Computed values

- alpha-Si3N4 (P31c): PBE0@PBE theoretical band gap 6.8 eV; vs measured: optical gap 5.6 eV (powder, diffuse reflectance edge)
- Hg-Ga compound Hg3Ga (P6_3/mmc): r2SCAN density of states within about 0.2 eV of the Fermi level 0.338 states/eV per atom
- bcc Nb: LDA bulk modulus 194 GPa; vs measured: bulk modulus 170 GPa
- Cu3Ni (I4/mmm), -1% uniaxial strain along [100]: r2SCAN lattice constant c 7.031 Å, density 9.284 g/cm³, mean distance to the nearest neighbour 2.494 Å, shortest distance from Cu to its first shell of neighbours 2.494 Å, longest distance from Cu to its first shell of neighbours 2.519 Å, mean transverse strain 0.427 %